First-principles data

With GGA-PBE, we obtain for RbCl in #221 (+1% (111) biaxial strain) a static dielectric constant κ of 10. Measurements on unstrained RbCl (Fm-3m) find a static permittivity of 4.89 (290 K).

Calculations on Mg2ZnO3 in P-3m1 (-1.6% biaxial strain in the (0001) plane) with GGA-PBEsol yield a static dielectric constant κ of 13.

With GGA-PBEsol, we obtain for rutile-type ZrO2 in P42/mnm a static dielectric constant κ of 35. Experimentally, ZrO2 (phase not stated) has a static permittivity of 25 (approximate value).

With GGA-PBE, we obtain for Ba2CaMoO6 in Fm-3m (-3% biaxial strain in the (001) plane) a static dielectric constant κ of 76.

Calculations on CaO (+3% (001) biaxial strain) with PBEsol+D4 yield a static dielectric constant κ of 20. In experiments on unstrained CaO (Fm-3m), the static permittivity is 11.8 (283 K, at 2 MHz).

With r²SCAN, we obtain for HfZrO4 in #11 a static dielectric constant κ of 7. In the lab, Hf0.5Zr0.5O2 (alloy, mixed orthorhombic/tetragonal) shows a static permittivity of 61 (298 K, 10 nm ALD film, oxygen-deficient (0.1 s ozone dose), 1 kHz, zero bias, small-signal capacitance).

With GGA-PBEsol, we obtain for MgCdIn4O8 in #216 a static dielectric constant κ of 10.

With GGA-PBEsol, we obtain for Al2CO in P-6m2 a static dielectric constant κ of 15.

Calculations on SrCl2 in #58 with GGA-PBEsol yield a static dielectric constant κ of 7. Measurements on SrCl2 (Fm-3m) find a static permittivity of 9.19 (298 K).

With GGA-PBEsol, we obtain for calcite-type AlBO3 (-1.5% (0001) biaxial strain) a static dielectric constant κ of 8.

With GGA-PBEsol, we obtain for schiavinatoite (BNbO4) a static dielectric constant κ of 17.

Calculations on CaPdBr6 in #148 with GGA-PBE (remark: doubtful) yield a static dielectric constant κ of 11.

Calculations on TiSiC2 in #156 (+1.5% (0001) biaxial strain) with GGA-PBEsol yield a static dielectric constant κ of 20.

With r²SCAN, we obtain for AgTaS3 in R3c (remark: doubtful) a static dielectric constant κ of 29.

Calculations on AlCl3 in #12 ((001) biaxial strain, ε∥ = +2.4%, ε⊥ = 0) with PBE+D3(BJ) yield a static dielectric constant κ of 6.

Calculations on MgF2 in #60 with GGA-PBE yield a static dielectric constant κ of 6. As measured, MgF2 (P42/mnm) has a static permittivity of 5.5.

Calculations on cubic spinel ZnGa2O4 with GGA-PBEsol yield a static dielectric constant κ of 11. Experimentally, it has a static permittivity of 10.5 (microwave Hakki-Coleman resonator).

Calculations on InScO3 in #12 (pressure: 5 GPa) with GGA-PBEsol yield a static dielectric constant κ of 17.

With GGA-PBEsol, we obtain for Ca2NBr in #166 a static dielectric constant κ of 14.

Calculations on La2O3 in P6/mmm (started as P321) with GGA-PBEsol yield a static dielectric constant κ of 20. In experiments on La2O3 (phase not stated), the static permittivity is 30 (gate dielectric material).

With r²SCAN, we obtain for Cd4S3Se in #6 a static dielectric constant κ of 9.

Calculations on ZnPb3O4 in #99 (+1% strain applied along the [100] axis) with PBE+D3(BJ) yield a static dielectric constant κ of 16.

Calculations on GeSiC2 in #115 with GGA-PBE yield a static dielectric constant κ of 11.

With GGA-PBEsol, we obtain for RbKS3 in Cmc21 (-1.5% uniaxial strain along [001]) a static dielectric constant κ of 7.

With GGA-PBEsol, we obtain for Mg2Zn2S3Se in #156 (+0.8% (0001) biaxial strain) a static dielectric constant κ of 8.

Calculations on ScAlN2 in #166 with r2SCAN+D3(BJ)-ATM yield a static dielectric constant κ of 29.

Calculations on rutile GeO2 in P42/mnm (at 5 GPa) with GGA-PBEsol yield a static dielectric constant κ of 13. In the lab, GeO2 (P42/mnm) at ambient pressure shows a static permittivity of 14.5 (single crystal, in the basal plane, infrared reflectance).

With GGA-PBEsol, we obtain for wurtzite AlP (+3% strain applied along the [11-20] axis) a static dielectric constant κ of 11. Measurements on unstrained AlP (F-43m) find a static permittivity of 9.8 (compilation).

Calculations on PbSi7C8 in #6 with r²SCAN yield a static dielectric constant κ of 11.

With GGA-PBEsol, we obtain for MgO (pressure: 10 GPa) a static dielectric constant κ of 9. Measurements on MgO (Fm-3m) at ambient pressure find a static permittivity of 9.64 (295 K, from infrared oscillator fit, infrared reflectivity fit).

With GGA-PBE, we obtain for Cs2Rb2Cl3Br in P4mm a static dielectric constant κ of 11.

Calculations on ScInN2 in R-3m with r²SCAN yield a static dielectric constant κ of 40.